First-principles data

As1 Mn1 Na1 (space group P4/nmm) by r2SCAN -> largest local moment 3.96 Bohr magnetons, magnetization 0.00 T, energy of the lowest non-ferromagnetic order relative to the ferromagnetic state -460.6 meV per magnetic atom [experiment: ordered moment = 4.01 μB (powder, for Mn, 14 K, neutron diffraction)]
P42/mnm V8N(100) on F-43m GaSb(110) by r2SCAN+rVV10 (remark: this method failed a lab check: work of separation) -> work of separation per unit area 2.90 J/m2
Nb2CS2–monolayer MoSSe (S side down) interface by r2SCAN+rVV10 with HSE06 band edges (remark: this method failed a lab check: a barrier's change between two contacts, against spectra) -> n-type Schottky barrier height 1.16 eV, p-type Schottky barrier height 0.792 eV
Pm-3m Ti3AlN(110) on R-3m BaTiF6(01-12) by r2SCAN+rVV10 with HSE06 band edges (remark: this method failed a lab check: a barrier's change between two metals on one substrate) -> n-type Schottky barrier height 0.472 eV, p-type Schottky barrier height 6.17 eV
cubic Au (100)/monoclinic CuNbO3 (110) interface by r2SCAN+rVV10 -> minimum interfacial distance 2.55 Å, interface dipole 0.169 eV
LiF (001) (rock salt structure) with a Ni (111) overlayer by r2SCAN+rVV10 with HSE06 band edges -> n-type Schottky barrier height 6.44 eV
Fm-3m BaSe(100) on I4/mmm Ca4Sb2O(001) by r2SCAN+rVV10 -> work of separation per unit area 1.01 J/m2, minimum interfacial distance 2.98 Å, interface dipole -0.911 eV
Ni1 Te6 Ti2 (space group P-3m1) by r2SCAN -> magnetization M 0.00 Bohr magnetons per atom
orthorhombic WTe2 (001)/cubic MgO (100) interface by r2SCAN+rVV10 (remark: this method failed a lab check: work of separation) -> work of separation per unit area 0.379 J/m2
Fm-3m SrSe(100) on Immm Rb2PtS2(011) by r2SCAN+rVV10 with HSE06 band edges -> valence band lineup (SrSe measured from Rb2PtS2) -0.832 eV, conduction band lineup (SrSe measured from Rb2PtS2) -0.302 eV
cubic Ti3AlN (100)/cubic MgO (100) interface by r2SCAN+rVV10 -> minimum interfacial distance 2.08 Å, interface dipole 2.03 eV
Bi1 In1 Mg1 O6 Zn1 (space group Pna21) by derived from HSE06 and from an estimate of the branch point (r2SCAN) -> shifted BPE referenced to the bottom of the conduction band 1.150 eV
cubic Na2O (111)/orthorhombic SrGd2O4 (001) interface by r2SCAN+rVV10 -> work of separation per unit area 0.572 J/m2, minimum interfacial distance 2.31 Å, interface dipole -1.65 eV
InP (001) covered by Ru by r2SCAN -> interface energy 0.393 J/m2
P63/mmc Zr(10-10) on P212121 ZnO2H2(101) by r2SCAN+rVV10 with HSE06 band edges (remark: this method failed a lab check: a barrier's change between two metals on one substrate) -> n-type Schottky barrier height 0.464 eV, p-type Schottky barrier height 4.46 eV
Ga2AsSb (110) covered by WSi2 by r2SCAN with HSE06 band edges (remark: this method failed a lab check: a barrier's change between two contacts on one III–V crystal; this method failed a lab check: a barrier's change between two nitrides or other such compounds on Si or Ge) -> n-type Schottky barrier height 0.0651 eV, p-type Schottky barrier height 0.346 eV
hexagonal Sm (0001)/4H SiC (0001)A interface by r2SCAN+rVV10 -> minimum interfacial distance 2.37 Å, interface dipole -0.322 eV
trigonal SrSb2O6 (11-20)/trigonal Mg4Ta2O9 (0001) interface by r2SCAN+rVV10 -> work of separation per unit area 1.12 J/m2, minimum interfacial distance 1.96 Å, interface dipole 1.30 eV
cubic BaF2 (111)/monoclinic YTaO4 (010) heterostructure by r2SCAN+rVV10 with HSE06 band edges -> valence band lineup (BaF2 measured from YTaO4) -1.61 eV, conduction band lineup (BaF2 measured from YTaO4) 1.59 eV
Ba3 F1 N4 Re1 (space group Pnma), without spin polarization by r2SCAN+rVV10 -> volume per atom 18.9 Å3/atom
LiTaO3 (11−20) (lithium niobate structure) with a Ni (111) overlayer by r2SCAN+rVV10 -> interfacial spacing d 1.45 Å
cubic Pt (111)/rhombohedral GaF3 (0001) interface by r2SCAN+rVV10 (remark: this method failed a lab check: work of separation) -> work of separation per unit area 0.971 J/m2
TiSi2 (111) (Fddd)/trigonal SiO2 (01-11) interface by r2SCAN+rVV10 -> minimum interfacial distance 1.64 Å
Co1 Ti2 (space group I4/mcm) by PBEsol -> magnetization M 0.00 Bohr magnetons per atom
cubic Cu (100)/tetragonal ZnSb2O6 (100) interface, coincidence cell 2 by r2SCAN+rVV10 -> minimum interfacial distance 1.85 Å, interface dipole -1.81 eV
cubic NaBr (110)/hexagonal SrAgP (10-10) interface by r2SCAN+rVV10 -> work of separation per unit area 0.351 J/m2, minimum interfacial distance 2.77 Å, interface dipole -0.514 eV
hexagonal MgTe (11-20)/tetragonal PbTiO3 (100) heterostructure by r2SCAN+rVV10 with HSE06 band edges -> valence band lineup (MgTe measured from PbTiO3) 1.67 eV, conduction band lineup (MgTe measured from PbTiO3) 1.93 eV
In0.6875Ga0.3125As/In0.25Al0.75As0.625Sb0.375 on InP(001) by HSE06 with spin–orbit coupling -> conduction band lineup (In0.25Al0.75As0.625Sb0.375 measured from In0.6875Ga0.3125As) 1.08 eV, valence band lineup (In0.6875Ga0.3125As measured from In0.25Al0.75As0.625Sb0.375) -0.0585 eV, computed Eg(In0.6875Ga0.3125As) 0.477 eV, computed Eg(In0.25Al0.75As0.625Sb0.375) 1.50 eV
cubic SrF2 (110)/cubic CuI (110) heterostructure by r2SCAN+rVV10 with HSE06 band edges -> valence band lineup (SrF2 measured from CuI) -4.49 eV, conduction band lineup (SrF2 measured from CuI) 2.03 eV
hexagonal TaSi2 (0001)/cubic ScF3 (100) stack, coincidence cell 2 by r2SCAN+rVV10 with HSE06 band edges (remark: this method failed a lab check: a barrier's change between two metals on one substrate) -> n-type Schottky barrier height 1.41 eV, p-type Schottky barrier height 7.38 eV
tetragonal HgI2 (001)/tetragonal SnO (001) interface by r2SCAN+rVV10 -> work of separation per unit area 0.194 J/m2, minimum interfacial distance 4.07 Å, interface dipole 0.211 eV
hexagonal Zr (0001)/hexagonal AlN (11-20) stack, coincidence cell 2 by r2SCAN+rVV10 with HSE06 band edges (remark: this method failed a lab check: a barrier's change between two metals on one substrate) -> n-type Schottky barrier height 2.24 eV, p-type Schottky barrier height 3.40 eV